When TiV4Si3 (space group I4/mcm, tetragonal) ((001)-plane biaxial strain: +1.2%) is calculated with MACE-MPA-0 (machine-learned potential), the cell volume per atom is 14 Å^3/atom.

We ran PBE on ordered Sn0.5Si0.5C (space group P3m1, trigonal) and found that its electron band mass is 0.33 m0.

We ran PBE on CrGaO3 (space group R32, rhombohedral) and found that its calculated minimum direct energy gap is 2.053 eV.

We ran PET-OMat-S (machine-learned potential) on YInN2 (space group P4/mmm, tetragonal) and found that its cell volume per atom is 14 Å^3/atom.

We ran LDA (VWN) on PdGeAs (space group F-43m, cubic) and found that its average DOS within approximately ±0.2 eV of the Fermi level is 0.533 states/eV per atom and its Fermi-surface average of vF is 7.280 10⁵ m/s.

We ran LDA on V2CO (space group R-3m, rhombohedral) and found that its ΔHf is -1.4 eV per atom.

We ran PBE+U on CaCoF5 (space group C2/c, monoclinic) and found that its maximum atom-resolved spin moment is 3.260 Bohr magnetons.

We ran r2SCAN on KCdBi (space group P4/nmm, tetragonal) and found that its c44 is 8.45 GPa, its ν (Hill average) is 0.280, its polycrystalline longitudinal elastic wave velocity vl is 2.516 km/s, its S-wave velocity of the polycrystalline material is 1.391 km/s and its θD from the mean sound velocity is 142.4 K.

When ordered Cd0.25Zn0.75Te (space group Pm, monoclinic) is calculated with PBE0@PBE, the calculated Eg is 2.7 eV.

When ordered PdGe0.25Si0.75 (space group Pm, monoclinic) is calculated with PBEsol, the cell volume per atom is 15 Å^3/atom.

We ran PBEsol on cubic strontium stannate (space group Pm-3m, cubic) (remark: without LO-TO splitting) and found that its ω_max(Γ) is 694 1/cm.

We ran PBE on MgCd2O3 (space group P-3m1, trigonal) (under biaxial strain of +2% in the (0001) plane, other dimensions fixed) (remark: without LO-TO splitting) and found that its ω_max(Γ) is 454 1/cm.

We ran PBE+U on Eu3TiO5 (space group I4/mcm, tetragonal) and found that its maximum atom-resolved spin moment is 6.740 Bohr magnetons.

When LuScO3 (lutetium scandate) (space group P2/m, monoclinic) is calculated with PBE, the mean bond length between the Lu site and its 7 nearest neighbours is 2.296 angstrom.

We ran PBEsol on ZrTaTi2Si4 (space group Cmmm) (+1% uniaxial strain along [100]) and found that its a-axis length is 7.419 angstrom, its unit-cell edge length b is 8.922 angstrom, its c lattice constant is 3.734 angstrom, its theoretical density is 6.453 g/cc, its average nearest-neighbor distance is 2.623 angstrom and its shortest Ti–X distance (X in the first shell) is 2.635 angstrom.

We ran revPBE on Ru2AsS (space group Pmm2, orthorhombic) and found that its average DOS within approximately ±0.2 eV of the Fermi level is 0.509 states/eV per atom and its Fermi-surface average of vF is 3.594 10⁵ m/s.

In the lab, LiNbO3 (R3c) at ambient pressure shows a smallest direct gap of 4.3 eV (single crystal, 298 K, direct transition). When LiNbO3 (LN) (space group R3c, rhombohedral) (at 12 gigapascals) is calculated with HSE06@PBE, the calculated minimum direct energy gap is 5.704 eV.

When B2NP (space group R3m) (+1.6% biaxial strain in the (11-20) plane, other dimensions held) is calculated with PBEsol (remark: without LO-TO splitting), the ω_max(Γ) is 942 1/cm.

We ran PET-OMat-S (machine-learned potential) on D022 niobium trialuminide (space group I4/mmm, tetragonal) ([110], [001] shear strain component = +1.5%) (remark: without LO-TO splitting) and found that its ω_max(Γ) is 351 1/cm.

We ran PBE on Ba2SnTiO6 (space group P4/mmm, tetragonal) (at 16 gigapascals) and found that its cell volume per atom is 13 Å^3/atom.

We ran PBEsol on Al2Cu (space group P-3m1, trigonal) ((0001)-plane biaxial strain: -2%) and found that its average DOS within approximately ±0.2 eV of the Fermi level is 0.218 states/eV per atom, its Fermi-surface average of vF is 10.89 10⁵ m/s, its elastic strain energy is 8.077 meV atom⁻¹ and its ⟨σ∥⟩ (tension positive) is -4.538 GPa.

When C (space group Fd-3m) (-2% uniaxial strain along [001]) is calculated with vdW-DF-cx, the elastic strain energy is 7.268 meV atom⁻¹ and the axial stress under uniaxial loading (tensile positive) is -20.42 GPa.

We ran PBE+D3(BJ) on ScSbSe2Te (space group R3m) and found that its Voigt–Reuss–Hill shear modulus is 27.34 GPa, its VRH-averaged elastic modulus E is 67.71 GPa, its c11 is 89.08 GPa, its c12 is 24.07 GPa and its c13 is 24.08 GPa.

When Fe3Co3Pd2Ni4 (space group Cm, monoclinic) (+2.4% [100] uniaxial strain) is calculated with SevenNet-l3i5 (machine-learned potential), the cell volume per atom is 12 Å^3/atom.

When ordered Mg0.5Hg0.5Cl2 (space group P-4m2, tetragonal) (at 1 gigapascals) is calculated with B3LYP, the calculated Eg is 3.7 eV.

Experimentally, BaZrO3 (Pm-3m) has a band gap of 5.0 eV (perovskite, powder, optical spectroscopy). We ran HSE06@PBE on cubic BZO and found that its calculated Eg is 5.0 eV.

When LaTaO4 (space group Cmc21) (+3.6% shear strain between [100] and [010]) is calculated with r²SCAN+rVV10 (remark: doubtful), the hole effective mass (harmonic mean over directions) is 2.801 m0.

We ran PBEsol on VHf2NbC4 (space group Pmmm, orthorhombic) and found that its cell volume per atom is 11 Å^3/atom.

In the lab, unstrained TiO2 (anatase, I41/amd) shows an electron mass of 1 m_e (approximate). We ran GFN1-xTB (tight binding) on TiO2-II (space group Pbcn) (-1% uniaxial strain along [010]) (remark: doubtful) and found that its electron band mass is 3.78 m0.

We ran PBE on Ta2O5 (tantalum(V) oxide) (space group Pmm2, orthorhombic) ((001)-plane biaxial strain: +1%) and found that its elastic strain energy is 2.579 meV atom⁻¹ and its ⟨σ∥⟩ (tension positive) is 3.601 GPa.

Experiment gives InSe (3-layer polytype, R3m) a bulk modulus of 35 GPa (ultrasonic measurement). When ε-indium monoselenide is calculated with PBE+D3(BJ), the bulk elastic modulus is 27 GPa.

When TiSn2SiO8 (space group P3m1, trigonal) (at 1 gigapascals) is calculated with PBE+U, the electron band mass is 0.79 m0.